DFT results

sX-LDA predicts that Pb₃CdS₄ (space group P4/mmm) (ordered P4/mmm structure) has a theoretical band gap of 0.39 eV.

GGA-PBEsol predicts that Zr₅TaGe₄ (space group P4/m) (+2% (001) biaxial strain) has an energy relative to the unstrained cell of 10.59 meV/atom and a mean in-plane stress, positive in tension of 4.817 GPa.

revPBE0 predicts that Hg4Mg2SeTe5 (space group Cm) has a theoretical band gap of 1.27 eV.

r²SCAN predicts that HgPb₂SnTe₄ (space group P2/m) has a density of states within about 0.2 eV of the Fermi level of 0.217 states/eV per atom.

HSE predicts that Rb₂Ag₂HfO₄ (space group C222) has a mean electron mass of 0.44 m_e.

r²SCAN predicts that Ti₂WC₂ (space group P4/mbm) has a volume of 10.6 Å³/atom.

HSE06+D3 gives C₁₀H₆S₂ (space group P1̄) (in the C₁₀H₆Se₂ lattice) a mean electron mass of 1.78 m_e.

r²SCAN0 gives BaYLiTe₃ (space group P2₁/m) a theoretical band gap of 2.44 eV.

MACE-MPA-0 (machine-learned potential) predicts that Na₂AlVO₄ (space group P2/m) (remark: not the ground state) has a volume of 10.6 Å³/atom.

GGA-PBEsol predicts that Mg₃Pt₃Zn₂ (space group Immm) (+1% (001) biaxial strain) has a volume of 15.2 Å³/atom.

DFT-LDA predicts that low-cristobalite AlPO4 (space group C2221) has an energy of formation of -2.86 eV/atom. As measured, AlPO4 (phase not stated) has a formation enthalpy of -2.9949 eV/atom (single crystal, 298 K).

WC predicts that Fe₂NiPb (space group P4/mmm) has a density of states within about 0.2 eV of the Fermi level of 0.764 states/eV per atom, a mean Fermi velocity of 2.944 10⁵ m/s, a spin polarisation near the Fermi level of -24.79 % and a largest spin moment on one atom of 2.529 μB.

r²SCAN+D3(BJ) gives Nb2SSeTe2 (space group P3m1) (P3m1 order with 4% unlike pairs) a volume of 23.9 Å³/atom.

HSE predicts that CsTiI₃ (space group P6₃/mmc) (ε_biax = +2% in the (101̄0) plane, all other strains zero) has a largest spin moment on one atom of 1.547 μB.

GGA-PBEsol gives bismuth antimonate (space group Cmmm) a hole mass (harmonic mean over directions) of 0.677 m_e and a median energy of the optical transitions of 5.555 eV.

HSE predicts that Pd₃Fe₇ (space group C2/m) (in the ferromagnetic phase) has a net moment of 2.30 μB/atom.

PET-OMAD-S (machine-learned potential) predicts that KAgC₂N₂ (space group R3̄m) (uniaxial strain ∥ [11̄00]: -3%) has an energy relative to the unstrained cell of 0.714 meV/atom and a uniaxial stress, positive in tension of -0.275 GPa.

GGA-PBEsol predicts that NaHoS2 (space group R-3m) (remark: not the ground state) has a volume of 21.9 Å³/atom. As measured, it has a volume of 22.39 Å³/atom (293 K, diffraction).

r²SCAN predicts that Ba₂MgAgAl₄ (space group C2/m) (uniaxial strain ∥ [010]: +1.6%) has a lattice constant a of 12.74 Å, a lattice constant b of 4.610 Å, a lattice constant c of 8.013 Å, a density of 3.721 g/cm³, a mean distance to the nearest neighbour of 2.919 Å and a mean transverse strain of -0.472 %.

r²SCAN gives Sc₂Sn₂O₇ (space group Fd3̄m) a mean electron mass of 0.41 m_e.

GW (G₀W₀@r²SCAN) gives C₁₈H₁₀Te₂ (space group P2₁/c) a theoretical band gap of 3.58 eV.

GGA-PBEsol predicts that Cs2MoBr5I (space group I4mm) (-1.5% biaxial strain in the (001) plane) has a density of states within about 0.2 eV of the Fermi level of 0.638 states/eV per atom, a spin polarisation near the Fermi level of 100 %, a largest spin moment on one atom of 1.642 μB, an energy relative to the unstrained cell of 0.827 meV/atom and a mean in-plane stress, positive in tension of -0.254 GPa.

rVV10 gives SrPtI₆ (space group R3̄m) a volume of 43.1 Å³/atom.

PET-OMat-S (machine-learned potential) predicts that Na₂SnMoN₄ (space group I4̄) has a shear modulus (Hill average) of 34.55 GPa, a Young's modulus (Hill average) of 88.60 GPa, an elastic constant C11 of 112.3 GPa, an elastic constant C12 of 33.82 GPa, an elastic constant C13 of 57.16 GPa and an elastic constant C33 of 89.95 GPa.

r²SCAN predicts that Ag2InSbSe4 (space group Cmme) has a density of states within about 0.4 eV of the Fermi level of 0.212 states/eV per atom.

GGA-PBEsol gives Ru2Co5Ni (space group I4/mmm) a lowest optical phonon at the zone centre (negative if imaginary) of 103.0 cm⁻¹.

r²SCAN predicts that Sr2Co4CuSb3 (space group P-4m2) has a density of 7.005 g/cm³, a mean distance to the nearest neighbour of 2.700 Å, a lattice constant a of 4.370 Å, a lattice constant c of 10.42 Å and a mean distance from the Co site to its first shell of neighbours of 2.547 Å.

AK13 gives C3H7PO2 (space group P-1) (at 2 GPa) a mean electron mass of 4.15 m_e.

PET-OMat-S (machine-learned potential) gives MnCu₂NiTe₄ (space group P4̄2m) a shear modulus (Hill average) of 12.48 GPa, a Young's modulus (Hill average) of 31.21 GPa, a highest zone-centre vibration of the computed cell of 226.6 cm⁻¹, a Poisson's ratio (Hill average) of 0.250, a longitudinal speed of sound in a polycrystal of 2.428 km/s and a transverse speed of sound in a polycrystal of 1.402 km/s.

AM05 predicts that LaSc₃O₆ (space group Imm2) has a mean electron mass of 1.70 m_e.

PET-OMat-S (machine-learned potential) predicts that gallium selenide (space group P6₃/mmc) has an energy relative to the I4/mmm structure of 50.12 meV/atom.

PET-OMat-S (machine-learned potential) predicts that PtCo₃Ni (space group R3m) has a bulk modulus of 206 GPa.